Simulation summary

1. BrF3 [Cmc21, orthorhombic]: r2SCAN+rVV10 G 10 GPa, modulus of elasticity in tension 25 GPa
2. NaGeNbO5 [C2/c]: r²SCAN volumetric mass density 4.34 g/cm³, formation energy with respect to competing phases -4 meV/atom, E_coh 5.60 eV atom⁻¹
3. NaCu4S4 [P-3m1]: r²SCAN net magnetization 0.00 Bohr magnetons per atom
4. TmNi3BeB [P6/mmm]: GGA-PBE bulk modulus K 154 GPa
5. AlCr5S8 [F-43m, cubic]: r²SCAN net magnetization 1.21 Bohr magnetons per atom
6. Lu2O2(SeO3) [P21/c, monoclinic]: HSE calculated minimum direct band gap 5.29 eV, volumetric mass density 7.32 g/cm³, formation energy with respect to competing phases 15 meV/atom
7. CrVO4 [I41md, tetragonal]: HSE mean atomic volume 9.7 Å3/atom; vs observed: CrVO4 (Cmcm): volume 11.38 Å³/atom (diffraction)
8. CoFeVO4 [Imma, orthorhombic]: r2SCAN+U highest magnetic moment on any atom 3.96 Bohr magnetons, saturation magnetic polarisation J_s 0.00 T, min(E_non-FM) − E_FM -89 meV per magnetic atom
9. Sm30O44(O2) [C2/m, monoclinic]: HSE (remark: 4f levels left out) calculated band gap 5.01 eV
10. CrAs2O7 [P21/c, monoclinic]: r2SCAN+U highest magnetic moment on any atom 1.70 Bohr magnetons, saturation magnetic polarisation J_s 0.17 T, min(E_non-FM) − E_FM 2 meV per magnetic atom
11. MgAl2S4 [Pc, monoclinic]: HSE calculated minimum direct band gap 4.87 eV; vs observed: MgAl2S4 (Pnma): band gap 4.14 eV (single crystal, 300 K, optical energy gap)
12. Na7Fe2O2Cl9 [Immm, orthorhombic]: r2SCAN+U+rVV10 calculated minimum direct band gap 1.00 eV